DFT results

## layered perovskite Li2SrTa2O7 in I4/mmm, #139, +2.4% biaxial strain in the (001) plane
r2SCAN meta-GGA results
remark: without LO-TO splitting
highest optical phonon frequency at Γ: 817 1/cm

## TiCu in P-6m2
MACE-MPA-0 (machine-learned potential) results
remark: without LO-TO splitting
highest optical phonon frequency at Γ: 226 1/cm

## Ge2 Hf1 O8 Zr1 in C222, #21
SevenNet-0+D3(BJ) (machine-learned potential) results
remark: without LO-TO splitting
highest optical phonon frequency at Γ: 855 1/cm

## Ge1 O4 Zr1 in P-4m2, #115
rigid-ion Morse (force field) results
remark: without LO-TO splitting
highest optical phonon frequency at Γ: 1000 1/cm
expt.: Ge1 O4 Zr1 (I41/a): highest zone-centre phonon = 802 cm⁻¹ (powder, Raman spectroscopy)

## C1 N2 Zr3 in C2/m, #12
PET-OMat-S (machine-learned potential) results
remark: without LO-TO splitting
highest optical phonon frequency at Γ: 574 1/cm

## Ag2CuAl9 in P4/mmm
EAM (force field) results
remark: without LO-TO splitting
highest optical phonon frequency at Γ: 283 1/cm

## B6 Ce1 in Pm-3m, #221
PET-OMat-S (machine-learned potential) results
remark: without LO-TO splitting
highest optical phonon frequency at Γ: 1293 1/cm
expt.: highest zone-centre phonon = 1271 cm⁻¹ (single crystal, 300 K, Raman scattering)

## S1 Te1 W1 in P-6m2, #187, -2.4% biaxial strain in the (0001) plane
PET-MAD-S 1.6+D3(BJ) (machine-learned potential) results
remark: without LO-TO splitting
highest optical phonon frequency at Γ: 423 1/cm